When K2Hg7 [P-3m1] is calculated with DFT (r2SCAN), the cell volume per atom is 29 Å3/atom.
When nickel hexacyanoplatinate (NiPt(CN)$_{6}$) [Fm-3m, #225] is calculated with r²SCAN+rVV10, the cell volume per atom is 20 Å3/atom.
We ran r²SCAN+U on BMnNaO$_{3}$ [C2/c, #15] and found that its volume expansion on Na insertion, relative to the empty host is 22.7 %, its V$_{avg}$ for 100% Na extraction is 2.63 V, its average Na binding energy is 2.63 eV/atom, its decomposition energy after full sodium extraction (negative if stable) is 95 meV/atom and its average voltage for full Na extraction is 2.63 V.
We ran DFT (r2SCAN) on ClCoEu$_{2}$H$_{6}$ [R-3m, #166] and found that its total magnetic moment per atom is 1.4 μB per atom.
When double perovskite Gd$_{2}$MgO$_{6}$Ti is calculated with DFT (r2SCAN), the bulk elastic modulus is 175 GPa.
We ran GW (G₀W₀@r²SCAN) on Ca3YSb3 [R3c] (start: r²SCAN) and found that its calculated energy gap is 0.9 eV.
We ran r²SCAN+U on potassium vanadium trifluoride (KVF$_{3}$) [Cmc2$_{1}$, #36] and found that its cell volume per atom is 15 Å3/atom. As measured, KVF3 (Pm-3m) has a volume of 14.10 Å³/atom (diffraction).
When B$_{4}$TaW [P6$_{3}$mc, #186] is calculated with DFT (r2SCAN), the formation enthalpy is -0.5 eV/atom.
When CsLi2Ba2MgF9 [P63/mmc] (compare: mixture) is calculated with DFT (PBEsol), the volume V from the PBE functional revised for solids (PBEsol) is 13.42 Å3/atom and the PBEsol formation energy is -3.405 eV/atom.
When AgAsLi$_{2}$ [F-43m, #216] is calculated with r²SCAN+rVV10, the formation enthalpy is -0.5 eV/atom.
We ran DFT (PBE) on O$_{7}$S$_{2}$Sn [C2, #5] and found that its cell volume per atom is 18 Å3/atom.
When As$_{2}$CuGaLi$_{2}$ [I-42d, #122] is calculated with hybrid DFT (HSE06), the calculated direct band gap is 1.01 eV.
We ran DFT (r2SCAN) on Be$_{2}$F$_{7}$MgRb [R-3m, #166] and found that its volumetric mass density is 2.68 g/cm³, its energy above the lowest-energy combination of other phases is 71 meV/atom and its atomization energy per atom is 4.97 eV/atom.
We ran derived from G₀W₀@HSE06 on InBr [Cmcm] and found that its G0W0 correction to the HSE06 band gap is 0.68 eV.
When BeF$_{4}$Mn [I4$_{1}$/amd, #141] is calculated with DFT (r2SCAN), the maximum on-site magnetic moment is 4.31 μ_B, the net magnetization is 0.00 T and the energy gain of the FM state over the most stable alternative spin configuration is -6 meV per magnetic atom.
When MnNiSe$_{2}$ [C2, #5] is calculated with DFT (r2SCAN), the maximum on-site magnetic moment is 4.16 μ_B, the net magnetization is 0.40 T and the energy gain of the FM state over the most stable alternative spin configuration is 39.1 meV per magnetic atom.